First-principles data

[PET-OMAD-S (machine-learned potential)] Al₄ZrTa (F4̄3m, #216): B_0 = 123 GPa
[PET-OMat-S (machine-learned potential)] Al₆Zn₆ScY₂ (Fmmm, #69): lowest ω_opt(Γ) (< 0 if imaginary) = 56.97 cm-1
[PET-OMat-S+D3(BJ) (machine-learned potential)] C₆H₆IP (P2₁/m, #11), external pressure of 2 GPa: volume per atom = 11.0 Å³ per atom
[PET-OMat-S (machine-learned potential)] ZnHgBe₂SeTe₃ (Pmm2, #25): formation energy = -0.36 eV/atom
[HSE06 hybrid DFT] RuTi₆TeSe (P6̄, #174): formation energy = -0.63 eV/atom
[MACE-MPA-0 (machine-learned potential)] HfFeAl5 (P4/mmm): B_0 = 139 GPa
[optPBE-vdW] CoPt₃V₄ (P4/mmm, #123) (remark: doubtful: it includes the strain energy of another functional's geometry): formation energy = -0.25 eV/atom
[PET-OMat-S (machine-learned potential)] IrAg₂Br₆ (Fm3̄m, #225): lowest ω_opt(Γ) (< 0 if imaginary) = -83.13 cm-1
[MACE-MPA-0 (machine-learned potential)] Y₆AsP₄Bi (C2/m, #12), ε_[001] = +1.6%, uniaxial: volume per atom = 24.7 Å³ per atom
[AM05] Al₇Ni₂Nb₂Ta (Cm, #8), external pressure of 16 GPa: density of states within about 0.4 eV of the Fermi energy = 0.556 states/eV per atom
[SevenNet-0 (machine-learned potential)] nickel(II) titanate (R32, #155), R32-type order, 12% pairs of dissimilar atoms: energy per atom referenced to the R32-ordered phase with 88% unlike pairs = 96.93 meV atom⁻¹
[GGA-PBEsol] PbAuAs (P2₁3, #198): polycrystalline Poisson's ratio ν (Hill average) = 0.417, longitudinal sound speed in the polycrystalline material = 2.889 km/s, polycrystalline transverse sound velocity = 1.092 km/s, Θ_D (elastic) = 129.3 K
[GGA-PBEsol] Al₂SSe₂ (I4₁md, #109), external pressure of 1 GPa: m_e* = 0.37 m_0
[DFT-LDA] Li₂Sr₂STeF₂ (P4mm, #99): m_e* = 0.43 m_0
[PBEsol+D3(BJ)] Ga₄Se₃S (Cm, #8), strained +0.75% in shear between [010] and [100]: computed E_g (direct) = 1.028 eV
[MN15] YSeCl (Pmmn): computed energy band gap = 4.59 eV
[r2SCAN meta-GGA] Mo₄Hf₃N₇ (C2/m, #12), at the lattice parameters of Hf₃V₄N₇: mean nearest-neighbour (NN) spacing = 2.116 Å, average Mo-site bond length (6 nearest neighbors) = 2.190 Å
[MACE-MPA-0 (machine-learned potential)] V₃ZrS₅Te₃ (P3m1, #156) (remark: doubtful: it includes the strain energy of another functional's geometry): formation energy = -0.72 eV/atom
[PET-OMat-S (machine-learned potential)] Al₃Pt₄Ti (P4/mmm, #123): C44 = 70.89 GPa, polycrystalline Poisson's ratio ν (Hill average) = 0.397
[GGA-PBEsol] Fe3Zn2Sn (P-3m1): computed energy band gap = 0.00 eV
[GGA-PBEsol] NiVPt₂Ge₂ (P4̄m2, #115): formation energy = -0.27 eV/atom
[r2SCAN meta-GGA] Mn₂AgSbTe₄ (I4̄2m, #121) (remark: not the ground state): magnetic moment per atom = 1.25 μB/atom
[r2SCAN meta-GGA] MoLa₂MgO₆ (R3̄, #148): volume per atom = 12.5 Å³ per atom
[GGA-PBEsol] PtCoRhTa (Pmmm, #47), ε_[001] = -0.5%, uniaxial: density of states within about 0.2 eV of the Fermi energy = 0.528 states/eV per atom, average Fermi velocity = 3.274 10⁵ m/s, spin polarization near the Fermi level = -20.62 %, maximum local spin moment = 0.663 μB, magneto-crystalline anisotropy energy per atom (positive values indicate an easy axis) = -0.008 meV atom⁻¹, MAE per unit volume (positive for easy-axis anisotropy) = -0.089 MJ/m³
[WC] tetragonal diplatinum silicide, +3.6% (100) biaxial strain: computed energy band gap = 0.00 eV
[HSE06 hybrid DFT] AlO (Imm2), -3% biaxial strain in the (010) plane (remark: doubtful): m_e* = 0.62 m_0
[HSE06 hybrid DFT] GaRu₈ (I4/mmm, #139): density of states within about 0.2 eV of the Fermi energy = 0.530 states/eV per atom
[HSE06 hybrid DFT] hexagonal InNi₃, external pressure of 8 GPa (remark: doubtful): volume per atom = 12.4 Å³ per atom
[SevenNet-l3i5 (machine-learned potential)] Ga₂Na₂SeTe₃ (Fmm2, #42), +2.4% (010) biaxial strain: elastic strain energy = 4.882 meV atom⁻¹, average in-plane stress (σ_xx + σ_yy)/2 (tensile > 0) = 1.109 GPa
[HSE06 hybrid DFT] AlB2-type chromium diboride, +2% (0001) biaxial strain: computed energy band gap = 0.00 eV; vs lab value: unstrained CrB2 (P6/mmm): band gap = 0 eV (a metal, no gap)
[GW (G₀W₀@HSE06)] wolframite-type scandium tantalate, ε_[010] = -2.4%, uniaxial: computed energy band gap = 6.47 eV
[HSE06 hybrid DFT] Ba6NiAu (P-31c): volume per atom = 52.0 Å³ per atom